DFT results

compound & symmetry & system & experiment & functional & average volume per atom [Å³/atom] \\
\hline
BaPtAs2O8 & C2/m & - & - & r²SCAN & 15 \\
PtBa & P63/mmc & - & volume 30.01 Å³/atom (293 K, diffraction) & TPSS & 30 \\
Ag3AuSe2 & R32 & - & Ag3AuSe2 (I4132): volume 20.62 Å³/atom (diffraction) & PET-OMAD-S+D3(BJ) (machine-learned potential) & 24 \\
CsK2Al3Bi3H3 & R3 & - & - & PBEsol & 27 \\
In2AlP2As & P3m1 & ε_biax = +1% in the (0001) plane & - & r²SCAN & 25 \\
La3CdAl3Ge2 & P-62m & - & - & PET-MAD-S 1.6 (machine-learned potential) & 24 \\
hexagonal close-packed Ti & - & under uniaxial strain of +2% in the [0001] direction & unstrained Ti (P63/mmc): volume 17.66 Å³/atom (diffraction) & HISS & 17 \\
Ga2Al2As3Sb & Fmm2 & - & - & r²SCAN & 24 \\
Li2CaOS & P4/mmm & - & - & MS-PBEl & 15 \\
cubic antiperovskite Ca3AuN & - & under uniaxial strain of +1.2% in the [001] direction & unstrained Ca3AuN (Pm-3m): volume 22.42 Å³/atom (diffraction) & optB88-vdW & 22 \\
Mg2Si & Fm-3m & pressurized to 1.5 GPa & Mg2Si (Fm-3m) at ambient pressure: volume 21.22 Å³/atom (diffraction) & LDA & 20 \\
ZrVBr6 & P-31m & - & - & SevenNet-l3i5+D3(BJ) (machine-learned potential) & 30 \\
RbPt2Se3 & R-3m & - & - & r2SCAN+D3(BJ) & 26 \\
ordered Sn0.2Si0.8C & Imm2 & - & - & r²SCAN & 11 \\
YAlCO & P6_3mc & - & - & vdW-DF2 & 14 \\
Al3PAs2 & P3m1 & +1.6% biaxial strain in the (0001) plane & - & r²SCAN & 23 \\
Ba3Sc2ZrO9 & P-3m1 & ε_biax = +4.5% in the (11-20) plane & - & PBEsol & 15 \\
Ga2PN & P4/mmm & - & - & OFR2 & 13 \\
Sb2S2Se & R-3m & pressurized to 2 GPa & - & rev-vdW-DF2 & 24 \\
RbC2N2Br & C2/m & -1.5% biaxial strain in the (001) plane & - & WC & 29 \\
Al5N2PAs2 & R3m & - & - & HSE06 & 17 \\
Nb3Mo3CuAl & R3 & - & - & HSE06 & 16 \\
MgTiGa6 & P4/mmm & - & - & r²SCAN & 16 \\
CaSnO2S & P4mm & - & - & rMS-RPBEl & 18 \\